Experiment gives HfRu (Pm-3m) a volume of 16.77 Å³/atom (diffraction). Within rev-vdW-DF2, CsCl-type HfRu is found to have a cell volume per atom of 16.8 Å³/atom.

Experiment gives PbHfO3 (Pbam) a = 5.856, b = 11.729, c = 8.212 Å (100 K, diffraction, on the paper's own axes). antiferroelectric orthorhombic PbHfO3 was studied in vdW-DF-cx, where its unit-cell edge length a equals 5.832 Å, its cell parameter along the b axis equals 11.718 Å and its unit-cell parameter c equals 8.166 Å.

As measured, B2 C1 Ni2 Y1 (I4/mmm) has a = 3.53, c = 10.57 Å (body-centered tetragonal, single crystal, x-ray diffraction). Within PBE+D3, B2 C1 Ni2 Y1 (I4/mmm) is found to have a unit-cell edge length a of 3.511 Å and a unit-cell parameter c of 10.328 Å.

When Ni (Fm-3m) is measured, a = 3.52 Å (fcc, 298 K). Within HSE06+D3, gamma-Ni is found to have a unit-cell edge length a of 3.453 Å.

In experiments on ZnTe (F-43m), the electronic permittivity is 7.28 (sphalerite). ZnTe (F-43m) was studied in GGA-PBE, where its ε_∞ equals 9.06.

Within r2SCAN0, Ba2 O6 W1 Zn1 (Fm-3m) is found to have an enthalpy of formation of -2.70 eV per atom.

When NbO2 (I41/a) is measured, the cohesive energy is 6.9272 eV per atom (tetragonal, 0 K). Within r²SCAN, body-centered tetragonal NbO2 (I4_1/a) is found to have a crystal cohesive energy of 6.81 eV per atom.

In the lab, ZnGa2O4 (Fd-3m) shows a Young's modulus of 227 GPa (polycrystal). cubic spinel ZnGa2O4 was studied in revTPSS, where its rigidity modulus μ of the isotropic aggregate equals 76.1 GPa, its tensile modulus (isotropic) equals 201 GPa, its isotropic Poisson ratio ν equals 0.319, its stiffness matrix element C11 equals 248 GPa, its stiffness matrix element C12 equals 153 GPa and its stiffness matrix element C13 equals 153 GPa.

Measurements on HoFeO3 (Pnma) find an ordered moment of 4.6 μB (for Fe, neutron diffraction). HoFeO3 (Pnma) was studied in LDA (remark: 4f moments left out), where its spin magnetic moment of Fe equals 0.80 Bohr magnetons.

Within revTPSS, terbium iron garnet (Tb3Fe5O12) (remark: 4f moments left out) is found to have a spin magnetic moment of Fe of 3.64 Bohr magnetons.

Experimentally, BeBr2 (Ibam) has a = 5.569, b = 10.405, c = 5.543 Å (diffraction, on the paper's own axes). BeBr2 (Ibam) was studied in vdW-DF-cx, where its unit-cell edge length a equals 5.562 Å, its cell parameter along the b axis equals 10.510 Å and its unit-cell parameter c equals 5.540 Å.

In experiments on SrS (Fm-3m), the band gap is 4.1 eV. rock-salt SrS (Fm-3m) was studied in HSEsol, where its theoretical electronic band gap equals 3.28 eV.